Computed values

At the r2SCAN+rVV10 level, monoclinic AgAsS2 in Cc shows an atomic volume of 20.8 Å³ per atom. When AgAsS2 (R-3) is measured, the volume is 21.44 Å³/atom (diffraction).
At the vdW-DF-cx level, trigonal GeMoSe4 in P-3m1 shows an atomic volume of 21.2 Å³ per atom.
At the rev-vdW-DF2 level, Bi2O2(C2O4) in I-42m shows an atomic volume of 14.0 Å³ per atom.
At the r2SCANh level, tetragonal BaNbO2N in P4mm shows an atomic volume of 14.6 Å³ per atom.
At the r2SCAN meta-GGA level, tetragonal CoZn3 in I4/mmm shows an atomic volume of 12.6 Å³ per atom.
According to r2SCAN meta-GGA, orthorhombic La4O4S3 in Amm2 has an atomic volume of 20.1 Å³ per atom.
According to r2SCAN+rVV10, monoclinic (ClF2)(PF6) in C2/c has an atomic volume of 12.9 Å³ per atom.
According to r2SCAN meta-GGA, rhombohedral InTaCl3 in R-3 has an atomic volume of 26.6 Å³ per atom.
According to r2SCAN meta-GGA, TlYHgTe3 in Cmcm has an atomic volume of 33.5 Å³ per atom.
According to r2SCAN meta-GGA, tetragonal CaZn2Ge2 in I4/mmm has an atomic volume of 19.2 Å³ per atom. Measurements on it find a volume of 19.23 Å³/atom (diffraction).
At the r2SCAN meta-GGA level, rhombohedral SnSb4As3 in R3m shows an atomic volume of 28.2 Å³ per atom.
According to HSE06+D3, monoclinic SbOCl2 in Cm has an atomic volume of 22.3 Å³ per atom.
At the r2SCAN meta-GGA level, rhombohedral Ga2SiS in R3m shows an atomic volume of 21.9 Å³ per atom.
At the r2SCAN meta-GGA level, tetragonal YW4C4 in I4/m shows an atomic volume of 12.5 Å³ per atom.
At the HSE06 hybrid DFT level, monoclinic Ga2Si2O7 in P21/c shows an atomic volume of 11.0 Å³ per atom.
According to r2SCAN+rVV10, orthorhombic CuSi2N3 in Cmc21 has an atomic volume of 9.8 Å³ per atom.